Computed values

formula, symmetry, method, cell volume per atom [Å³ per atom], lab value
GaAl2N3, I-4m2, r²SCAN, 11, -
ordered PtGe0.5Si0.5, P4mm, PBEsol, 15, -
AuZn2, Fm-3m, PBEsol, 18, -
Ag2InSn, P4/mmm, PBEsol, 20, -
CsCl-type RbI, -, r²SCAN, 44, RbI (Fm-3m): volume 49.21 Å³/atom (diffraction)
ZrNbCN, P3m1, SevenNet-l3i5 (machine-learned potential), 12, -
diamond cubic Sn, -, PBE+D3(BJ), 36, volume 34.19 Å³/atom (diffraction)
Hf4Ni4Sn3Ge, P-43m, PET-OMAD-S (machine-learned potential), 18, -